| compound | symmetry | system | expt. | functional | remark | result |
|---|---|---|---|---|---|---|
| ScIn2GaN4 | #8 | -0.5% biaxial strain parallel to (001) | - | PBEsol | - | theoretical band gap Eg 0.97 eV |
| ZrTiO4 | #65 | - | ZrTiO4 (Pbcn): formation enthalpy -2024.1 kJ/mol (298 K) | MACE-MPA-0 (machine-learned potential) | - | formation energy per atom -3.29 eV atom⁻¹ |
| NaBeAs | #216 | - | - | PET-MAD-S 1.6 (machine-learned potential) | - | lowest ω_opt(Γ) (< 0 if imaginary) 241.2 1/cm |
| W4S5Te3 | #156 | uniaxial [1-100] strain of -1% | - | vdW-DF-cx | - | E_strain 1.016 meV atom⁻¹; longitudinal stress in uniaxial tension (+) or compression (−) -1.852 GPa |
| fluorite PbF2 | - | P = 2.5 GPa | PbF2 (Fm-3m) at ambient pressure: volume 17.46 Å³/atom (diffraction) | PET-MAD-S 1.6+D3(BJ) (machine-learned potential) | - | atomic volume 16.7 Å^3/atom |
| AlTaO4 | #115 | P = 4.5 GPa | - | TPSS | - | theoretical min. direct gap 3.200 eV |
| In3AlN2As2 | #35 | - | - | r²SCAN | - | theoretical density 5.773 g cm⁻³; average nearest-neighbor distance ⟨dNN⟩ 2.185 Å; unit cell dimension a 7.498 Å; unit-cell parameter b 7.796 Å; lattice constant c 5.406 Å; mean distance between the arsenic site and the 4 closest atoms 2.528 Å |
| CuAl5 | #59 | P = 4.5 GPa | - | PBEsol | - | atomic volume 14.7 Å^3/atom |
| FePtPdNi | #47 | P = 4 GPa | - | WC | - | average DOS within approximately ±0.2 eV of the Fermi level 0.791 states/eV per atom; average electron speed at the Fermi level 3.155 10⁵ m/s; near-EF spin polarization -55.59 %; maximum site-projected spin moment 3.155 Bohr magnetons |
| Ga8As7P | #156 | -2.4% biaxial strain in (0001), no Poisson relaxation | - | GFN1-xTB (tight binding) | - | E_strain 12.52 meV atom⁻¹; average in-plane stress (tensile positive) -3.777 GPa |
| AgAl5S8 | #216 | - | - | PBE | - | theoretical min. direct gap 1.310 eV |
| Ca3PbSe4 | #47 | - | - | MACE-MPA-0 (machine-learned potential) | - | formation energy per atom -1.66 eV atom⁻¹ |
| InAlN2 | R3m | - | - | revTPSS | - | atomic volume 13.1 Å^3/atom |
| ZrTaSi2 | Pmmm | - | - | PBE | - | atomic volume 17.0 Å^3/atom |
| Ta2VC3 | #164 | uniaxial [0001] strain of -0.8% | - | MACE-MPA-0 (machine-learned potential) | - | atomic volume 10.5 Å^3/atom |
| Na2SrPbS4 | #121 | - | - | MS2 | doubtful: it includes the strain energy of another functional's geometry | formation energy per atom -1.12 eV atom⁻¹ |
| Hg2Zn4Se5Te | #156 | - | - | SevenNet-l3i5 (machine-learned potential) | - | atomic volume 26.8 Å^3/atom |
| CdHg2Te3 | C222 | - | - | MACE-MPA-0 (machine-learned potential) | without LO-TO splitting | highest Γ-point phonon frequency 134 1/cm |
| w-BN | #186 | uniaxial [11-20] strain of -1% | unstrained BN (zincblende, F-43m): electronic permittivity 4.5 | PBEsol | - | lowest ω_opt(Γ) (< 0 if imaginary) 468.0 1/cm; ⟨ε∞⟩ 4.640 |
| KAuSeO6 | #149 | - | - | PBE | doubtful | conduction-band effective mass 2.93 m_0 |
| Mg4SnSiO8 | #216 | - | - | PBE0 | - | theoretical min. direct gap 5.707 eV |
| O2-type LiCoO2 | - | -1.5% biaxial strain parallel to (0001) | - | PBEsol | doubtful | static relative permittivity 15.1 |
| BiScSeTe2 | - | 2D sheet, uniaxial strain εxx = +4.8%, x ∥ shortest lattice vector | - | r²SCAN | - | electron affinity (EA) 4.75 eV |
| La2FeScO6 | R-3 | - | - | CHGNet 0.3.0 (machine-learned potential) | without LO-TO splitting | highest Γ-point phonon frequency 709 1/cm |